Computed values

crystal; space group; system; experiment; method; remark; result
Zn3V2O8; Cmce; +1.6% biaxial strain in the (100) plane; -; GGA-PBE; doubtful; average electron effective mass 3.60 m_e
tetragonal CdZnF4; I41/a, no. 88; on the lattice of CaZnF4; -; GGA-PBE; -; calculated electronic band gap 3.25 eV
trigonal HgSiN2; P3m1, no. 156; -1.2% biaxial strain in the (11-20) plane; -; GGA-PBE; doubtful; density of states N(E) averaged over approximately EF ± 0.2 eV 0.070 states/eV per atom
hexagonal SnSiO4; P-6m2, no. 187; -; -; GGA-PBEsol; -; calculated electronic band gap 2.77 eV
monoclinic InAuS3; Cc, no. 9; -1.5% biaxial strain in the (001) plane; -; GGA-PBEsol; -; "maximum first-shell S–neighbour separation r_max 2.620 Å; relative change in the (001) interplanar spacing 0.587 %"
Ta2AsP; Imm2; -; -; GGA-PBEsol; -; bulk elastic modulus 205 GPa
orthorhombic GaAlN2; Pmn21, no. 31; +2.4% uniaxial strain along [100]; -; WC; -; average electron effective mass 0.24 m_e
orthorhombic Ge3Si7; Imm2, no. 44; +3% biaxial strain in the (001) plane, other dimensions held; Si0.70Ge0.30 (alloy, amorphous): optical gap 1.5 eV (film, hydrogenated (a-Si1-xGex:H)); rVV10; -; calculated electronic band gap 0.37 eV
orthorhombic Pt5Co3Al8; Pmmm, no. 47; -; -; GGA-PBEsol; -; V/N 13.2 A^3/atom
trigonal InBiS2; P3m1, no. 156; on the lattice of AuBiS2; -; r²SCAN; -; "density of states N(E) averaged over approximately EF ± 0.2 eV 0.221 states/eV per atom; mean Fermi velocity ⟨vF⟩ 2.726 10⁵ m/s"
trigonal NbWSSe3; P3m1, no. 156; -; -; GFN1-xTB (tight binding); "doubtful: it relaxed to a cell whose proportions differ from the given one's by over 8%; without LO-TO splitting"; highest Γ-point phonon frequency 403 cm^-1
MgGa2As2; R-3m; -; -; r²SCAN; -; V/N 21.2 A^3/atom
tetragonal SrNi2As2; I4/mmm, no. 139; +1% biaxial strain in the (001) plane; -; PET-MAD-S 1.6 (machine-learned potential); without LO-TO splitting; highest Γ-point phonon frequency 233 cm^-1
cubic La2FeMnO6; Fm-3m, no. 225; -; -; HSE06; -; largest local magnetic moment (spin contribution) 3.623 μB
B2 YRh; Pm-3m, no. 221; -1.5% uniaxial strain along [001]; -; GGA-PBEsol; -; "mass per unit volume 8.255 g cm⁻³; mean distance to the closest neighbouring atom 2.927 Å; smallest first-neighbour distance of yttrium 2.927 Å; maximum first-shell Y–neighbour separation r_max 2.927 Å; ⟨ε⊥⟩ 0.648 %"
orthorhombic HfZr2TiO8; C222, no. 21; -; -; GGA-PBEsol; -; "unit-cell edge length a 5.557 Å; lattice constant b 10.39 Å; cell parameter along the c axis 5.563 Å; mass per unit volume 5.552 g cm⁻³; mean distance to the closest neighbouring atom 2.005 Å; smallest first-neighbour distance of oxygen 1.959 Å"
orthorhombic MoSO6; Pmn21, no. 31; at 1.5 GPa; -; rev-vdW-DF2; -; volumetric change -5.682 %
tetragonal SrAuSi3; I4mm, no. 107; +2.25% biaxial strain in the (001) plane, other dimensions held; -; PET-OMAD-S (machine-learned potential); -; "strain-induced change in total energy 10.55 meV per atom; average in-plane normal stress (+ tensile, − compressive) 3.812 GPa"
AsSbSTe2; -; freestanding sheet; -; LAK; doubtful; E_vac − E_CBM 4.84 eV
BeHgS2; R3m; -; -; PBE0@PBE; -; calculated electronic band gap 2.47 eV
monoclinic Zr2Ti3N5; C2/m, no. 12; -0.75% biaxial strain in the (001) plane; -; GGA-PBE; -; "density of states N(E) averaged over approximately EF ± 0.2 eV 0.416 states/eV per atom; strain-induced change in total energy 2.087 meV per atom; average in-plane normal stress (+ tensile, − compressive) -4.057 GPa"
cubic MgPb3; Pm-3m, no. 221; -; -; r²SCAN; -; V/N 28.7 A^3/atom
orthorhombic ZrNbAg2; Amm2, no. 38; -; -; PET-OMat-S (machine-learned potential); -; bulk elastic modulus 119 GPa
trigonal EuCd2As2; P-3m1, no. 164; -; -; LDA (VWN); doubtful; "density of states N(E) averaged over approximately EF ± 0.2 eV 0.195 states/eV per atom; spin polarization near EF 81.99 %"
double perovskite Ba2YNbO6; -; -; band gap 3.8 eV (powder, diffuse reflectance); LDA; -; calculated electronic band gap 2.93 eV
orthorhombic CaMnCO4; Ccc2, no. 37; -; -; PBE+U; -; V/N 15.0 A^3/atom
monoclinic CaMnSiO5; C2/c, no. 15; -; -; PBE+U; -; "unit-cell edge length a 6.577 Å; lattice constant b 8.668 Å; cell parameter along the c axis 6.998 Å; β (conventional cell) 114.7 degrees"
SiO2; P6222; -; SiO2 (phase not stated): band gap 8.95 eV; HSE06@PBE; -; calculated electronic band gap 7.38 eV
cubic LiMg2Hg; Fm-3m, no. 225; -; -; r²SCAN+D3(BJ); -; V/N 18.7 A^3/atom
cubic MoO2; Fm-3m, no. 225; on the lattice of RhO2; -; LAK; -; total magnetic moment per atom 0.67 Bohr magnetons per atom
orthorhombic Lu3V2MnGe6; Cmmm, no. 65; -; -; GGA-PBE; -; total magnetic moment per atom 0.00 Bohr magnetons per atom
tetragonal LaFePtSi2; I-4m2, no. 119; -; -; GGA-PBE; -; V/N 17.2 A^3/atom